DFT results

La2FeSiO6 (P-1, no. 2) | PBE+U | energy of formation -3.23 eV/atom
TiZrS2Se2 (P-3m1, no. 164) | optB88-vdW (remark: doubtful) | density of states within about 0.2 eV of the Fermi level 0.214 states/eV per atom
Gd2O2Te (I4/mmm) | PBEsol | net moment 2.80 μB/atom
Sc2Ge2S5, sheet | vdW-DF | electron affinity 5.00 eV
W4Ti (R-3m, no. 166) | PBE | density of states within about 0.2 eV of the Fermi level 0.449 states/eV per atom
Ca2SbTaO6 (I4/m, no. 87) | PBE | hole mass (harmonic mean over directions) 0.380 m_e
CoPtCu2 (Cmmm, no. 65) | LDA (VWN) | computed band gap 0.00 eV
TiCrC2 (R-3m, no. 166), -0.8% isotropic strain within the (0001) plane | PBEsol | lattice constant a 2.907 Å | lattice constant c 14.50 Å | density 5.818 g/cm³ | mean distance to the nearest neighbour 2.050 Å | shortest distance from Ti to its first shell of neighbours 2.106 Å | longest distance from Ti to its first shell of neighbours 2.106 Å
BaMnSb2 (I4/mmm) | MACE-MPA-0 (machine-learned potential) | volume 30.8 Å³/atom; vs experimental value: volume = 31.22 Å³/atom (diffraction)
chalcopyrite MgSiAs2 | PBE0@PBE | computed band gap 2.37 eV; vs experimental value: optical gap = 1.83 eV (at an unstated temperature)
NiAs-type CrTe (P6_3/mmc, no. 194), +1.5% shear deformation between [11-20] and [0001] | PBE | net moment 1.92 μB/atom; vs experimental value: unstrained CrTe (hexagonal pyrrhotite structure, P63/mmc): saturation moment per atom = 1.2 μB (0 K)
ScCo3B2 (P6/mmm, no. 191), +1.5% isotropic strain within the (11-20) plane | PBE | lattice constant a 4.942 Å | lattice constant c 3.001 Å | density 6.448 g/cm³ | mean distance to the nearest neighbour 2.188 Å | shortest distance from Co to its first shell of neighbours 2.061 Å | longest distance from Co to its first shell of neighbours 2.072 Å; vs experimental value: unstrained ScCo3B2 (P6/mmm): a = 4.864, c = 2.997 Å (diffraction)
PbTi2SnO6 (R32) | SevenNet-0 (machine-learned potential) | volume 12.4 Å³/atom
CdTe | mBJ | computed band gap 1.67 eV; vs experimental value: band gap = 1.44 eV (cubic, direct)
Ca3SnTi2O9 (Cmmm) | PBEsol | density 4.442 g/cm³ | mean distance to the nearest neighbour 2.048 Å | lattice constant a 5.516 Å | lattice constant b 16.59 Å | lattice constant c 3.911 Å | mean distance from the Ca site to its 12 nearest neighbours 2.765 Å
Pb2YInTe5 (P2_1, no. 4) | PET-OMAD-S (machine-learned potential) | energy of formation -0.61 eV/atom
Mn2NiAuAs2 (R3m, no. 160) | PBE | density 8.158 g/cm³ | mean distance to the nearest neighbour 2.478 Å | lattice constant a 4.145 Å | lattice constant c 21.15 Å | mean distance from the As site to its first shell of neighbours 2.712 Å
Sc2In3BN6 (Cm, no. 8) | PBE | mean electron mass 0.21 m_e
Y3AlN4 (Cmmm, no. 65), ordered Imma structure | WC | computed band gap 0.29 eV
MgGeN2 (P3m1), -2% biaxial strain in the (0001) plane | MACE-MPA-0 (machine-learned potential) | volume 12.1 Å³/atom
Bi2Se2Te, atomically thin sheet, biaxially strained in plane by +1% | LDA | lowest optical phonon at the zone centre (negative if imaginary) 43.47 cm⁻¹
Ga2AlP3 (P3m1, no. 156), uniaxially strained by +2% along [0001], zero transverse strain | PBEsol | mean distance to the nearest neighbour 2.370 Å | shortest distance from Al to its first shell of neighbours 2.371 Å | longest distance from Al to its first shell of neighbours 2.398 Å
WMoN2 (P-3m1, no. 164) | PET-OMat-S (machine-learned potential) | energy of formation -0.38 eV/atom
Ba2TiOF6 (Cc), +3% uniaxial strain along [010], other dimensions held | PET-OMat-S (machine-learned potential) | energy relative to the unstrained cell 3.494 meV/atom | uniaxial stress, positive in tension 2.221 GPa